* orthorhombic Ag₃Sn(001)/TiO₂(100) (P4₂/mnm) stack: r2SCAN+rVV10 (remark: this method failed a lab check: work of separation) ideal work of separation (W_sep) 0.696 J/m^2
* hexagonal Hf(101̄0)/orthorhombic MgSiN₂(100) stack: r2SCAN+rVV10 (remark: this method failed a lab check: work of separation) ideal work of separation (W_sep) 3.66 J/m^2
* Im-3m Fe(110) on Pnma SrSnO3(001), fit 2: r2SCAN+rVV10 (remark: this method failed a lab check: work of separation) ideal work of separation (W_sep) 2.68 J/m^2
* Zr₁₂O₁₃ [#5]: r²SCAN mass per unit volume 6.88 g/cm³, energy relative to the most stable decomposition products 28 meV/atom
* calcium plumbate [#55]: r²SCAN mean atomic volume 13.8 A^3/atom [measured: volume = 13.73 Å³/atom (diffraction)]
* P213 ZrOS(110) on R-3m SrCN2(01-12): r2SCAN+rVV10 ideal work of separation (W_sep) 1.32 J/m^2, d_min (film–substrate) 2.26 Å, interfacial dipole 2.40 eV
* BP(001) with a Mg overlayer: r²SCAN areal energy density of the interface 0.481 J/m^2
* Zn₂Cr₇SbSe₂S₆ [#162], (0001) slab: r²SCAN surface energy 0.73 J/m^2
* tetragonal Sr₄As₂O(101)/tetragonal Sr₄P₂O(101) stack, fit 3: r2SCAN+rVV10 ideal work of separation (W_sep) 1.55 J/m^2, d_min (film–substrate) 2.40 Å, interfacial dipole 0.319 eV
* rhombohedral Al₂O₃(011̄2)/orthorhombic Si₂N₂O(110) stack: r2SCAN+rVV10 ideal work of separation (W_sep) 3.16 J/m^2, d_min (film–substrate) 1.68 Å, interfacial dipole -0.824 eV
* hexagonal ZnO(101̄0)/zircon-type GdVO₄(110) stack: r2SCAN+rVV10 ideal work of separation (W_sep) 0.980 J/m^2, d_min (film–substrate) 1.98 Å, interfacial dipole -0.734 eV
* Fm-3m Co2FeAl(111) on R-3c Al2O3(0001): r2SCAN+rVV10 with HSE06 band edges (remark: this method failed a lab check: a barrier's change between two metals on one substrate) n-type SBH 4.46 eV, p-type SBH 3.74 eV
* P-62m Pd2Si(11-21) on Fm-3m SrO(100): r2SCAN+rVV10 with HSE06 band edges (remark: this method failed a lab check: a barrier's change between two metals on one substrate) n-type SBH 2.37 eV, p-type SBH 2.40 eV
* cubic Ba₃SnO(111)/β-Mo₂N(100) stack: r2SCAN+rVV10 ideal work of separation (W_sep) 1.88 J/m^2, d_min (film–substrate) 2.75 Å, work function of Ba₃SnO minus that of Mo₂N -1.47 eV
* hexagonal AuSn(101̄1)/rock-salt MgO(100): r2SCAN+rVV10 with HSE06 band edges (remark: this method failed a lab check: a barrier's change between two metals on one substrate) n-type SBH 4.05 eV, p-type SBH 2.65 eV
* GaAs/ZnSe interface grown on GaAs(110): HSE06 + spin-orbit coupling (remark: this method failed a lab check: barrier for electrons) conduction band offset Ec(ZnSe) − Ec(GaAs) 0.0679 eV [measured: the interface of GaAs with ZnSe: conduction band offset = 0.05 eV (in size, crystalline ZnSe on GaAs(100), photoemission)]